Within PBE against the same mixture, Ba2NiTaO6 (R-3m) (compare: mixture) is found to have a PBE energy relative to the mixture of competing phases of 26 meV per atom.

Within r²SCAN+rVV10, Mn2PN3 (P31) is found to have a maximum local moment m_max of 3.66 μB and a saturation magnetization of 0.00 T.

Bi2TeO6 (P2_1/c) was studied in GGA-PBEsol, where its ρ equals 8.94 g/cm³.

Within GGA-PBE, KIrTe2 (R-3m) is found to have a cell volume per atom of 28.8 Å3/atom.

caustic soda (Cmcm) was studied in r²SCAN+rVV10, where its theoretical minimum vertical gap between the valence and conduction bands equals 4.36 eV.

A-site-ordered perovskite YCu3Mn4O12 was studied in derived from a Pourbaix diagram (r²SCAN, with tabulated energies of ions and oxides), where its max. ΔG_pbx per Mn atom (pH 14, 0.6 to 1.5 V) equals 0.67 eV.

SrBe(CN2)2 (Pbcn) was studied in r²SCAN, where its ΔE_f equals -0.76 eV atom⁻¹.

selenium(IV) oxide (I-4) was studied in r²SCAN+D4, where its ΔE_f equals -0.65 eV atom⁻¹. When SeO2 (P42/mbc) is measured, the formation enthalpy is -225.4 kJ/mol (298 K).

Eu-124 (Ba2EuCu4O8) was studied in r²SCAN, where its theoretical energy gap equals 0.00 eV.

Within linear response in PBEsol, RuB3 (P-6m2) is found to have an electron-phonon interaction constant λ of 0.54.

NpBC (Cmcm) was studied in r²SCAN, where its total magnetic moment per atom equals 0.00 μ_B/atom.

tantalum dioxide fluoride (Pmma) was studied in r²SCAN, where its total magnetic moment per atom equals 0.00 μ_B/atom.

NaMn2ScO6 (P2_1/m) was studied in r²SCAN, where its energy gain of the FM state over the most stable alternative spin configuration equals -5 meV per magnetic atom.

cobaltous oxide (P4_2/mnm) was studied in r²SCAN+U+rVV10, where its maximum local moment m_max equals 2.44 μB, its saturation magnetization equals 0.00 T and its energy gain of the FM state over the most stable alternative spin configuration equals -55 meV per magnetic atom. When CoO (NaCl type) is measured, the ordered moment is 3.8 μB (for Co, low temperature, type 2 structure, moment 11.5 deg from [001], neutron diffraction).

Within r²SCAN, thallous perrhenate (I4_1/amd) is found to have a total magnetic moment per atom of 0.00 μ_B/atom.

CaAu2(CN)4 (C2/m) was studied in r²SCAN, where its ρ equals 4.38 g/cm³ and its crystal binding energy relative to isolated atoms equals 5.42 eV atom⁻¹.